{"compound": "Mg₂Ga₂Te₂S₃", "space_group": "P-3m1", "system": "wavelength: 1310", "method": "HSE06 with independent particles", "optical absorption coefficient at 1310 nm (HSE06 bands) [per μm]": 0, "HSE06 high-frequency dielectric constant in the independent-particle approximation": 6.27}
{"compound": "Sc₇In₃", "space_group": "Cmmm", "method": "DFT (r2SCAN)", "bulk modulus B_0 [GPa]": 66}
{"compound": "Na₂ZnSiTe₄(110) slab", "space_group": "I-42m", "method": "r2SCAN+rVV10", "surface energy per unit area [J/m²]": 0.29}
{"compound": "Sr6Bi3O", "space_group": "Cmc21", "system": "(221) surface", "method": "r2SCAN+rVV10", "surface energy per unit area [J/m²]": 0.48}
{"compound": "SbAsTeSe₂(0001) slab", "space_group": "R3m", "method": "r2SCAN+rVV10", "surface energy per unit area [J/m²]": 0.19}
{"compound": "SrCa₄O₅", "space_group": "C2/m", "system": "temperature: 300, carriers: electrons, doping: 19", "method": "DFT (r2SCAN)", "ratio of the maximum n-type power factor along the best axis to the worst-axis power factor at the same carrier concentration (AMSET, 300 K)": 1.0, "maximum figure of merit zT under electron doping at 300 K using an assumed lattice thermal conductivity": 0.40, "electron DP constant [eV]": 3.2, "high-frequency dielectric constant used as input to AMSET": 3.5, "low-frequency dielectric constant used as input to AMSET": 15.4, "effective polar-optical-phonon (POP) energy [meV]": 66}
{"compound": "BiNiO(AsO₄)", "space_group": "P-1", "system": "(100) face", "method": "DFT (r2SCAN)", "surface energy per unit area [J/m²]": 0.53}
{"compound": "ZrSb(010) slab", "space_group": "Cmcm", "method": "DFT (r2SCAN)", "E_vac − E_F [eV]": 4.50}
{"compound": "Zr5CoSb3", "space_group": "P63/mcm", "method": "DFT (r2SCAN)", "maximum atomic magnetic moment μ_max [μB]": 1.37, "magnetization [T]": 0.00, "Fermi-level spin polarization magnitude [%]": 0.00, "energy of the lowest non-ferromagnetic order relative to the ferromagnetic state [meV per magnetic atom]": -7}
{"compound": "orthorhombic BaZn₂As₂", "method": "DFT (r2SCAN)", "volume [Å³ per atom]": 23.2, "measured": "volume 23.19 Å³/atom (diffraction)"}
{"compound": "Ga₂As₂Te₅", "space_group": "P-3m1", "method": "r2SCAN+rVV10", "volume [Å³ per atom]": 26.9}
{"compound": "SrLa8Ir4", "space_group": "C2/m", "method": "DFT (r2SCAN)", "crystallographic density D_x [g/cc]": 7.01, "signed distance to the hull of all other phases (positive above) [meV per atom]": 5, "cohesive energy per atom [eV per atom]": 5.37, "DOS at E_F [per eV per atom]": 0.81}